Calculated properties

Compound, Space group, Case, Functional, Remark, Computed band gap [eV], observed
ordered Sc0.5In0.5N(110), "P4/mmm, No. 123", film thickness 9.2 Å, HSE03, -, 0.61, -
CuCrS2(11-20), "R3m, No. 160", film thickness 7.0 Å, HSE06, -, 0.89, "CuCrS2 (R3m): band gap = 0.83 eV (nanostructure, UV-vis-NIR absorption)"
Bi2O2Se, I4/mmm, "(100) surface, 5.8 Å film", PBE, -, 0.00, -
AgSnTeSe, "R3m, No. 160", -, WC, -, 0.00, -
Fe2CoAl, P4/mmm, "(110) surface, 5.7 Å film", PBE, -, 0.00, -
Ti4N4SO, "Cm, No. 8", -, r2SCAN, -, 2.03, -
ordered Si0.5Ge0.5C(110), "P4/mmm, No. 123", film thickness 4.2 Å, PBE, -, 0.00, -
SnPtS2Se2, Pm, "sheet, 2 layers", LDA, "doubtful: the k-points may have missed a band edge, or a crossing of bands", 0.78, -
WMoS3Se, "Pm, No. 6", "2D slab, 1-layer slab", HSE06, -, 2.24, -
PdNiGaAs, "Pmn2_1, No. 31", -, r2SCAN, -, 0.00, -
ZrSSe, "P3m1, No. 156", -, rev-vdW-DF2, -, 0.52, "ZrSSe (P-3m1): band gap = 1.46 eV (single crystal, n-type, approximate)"
Cs2SnF6, "P-3m1, No. 164", -, PBE+D3(BJ), -, 5.58, -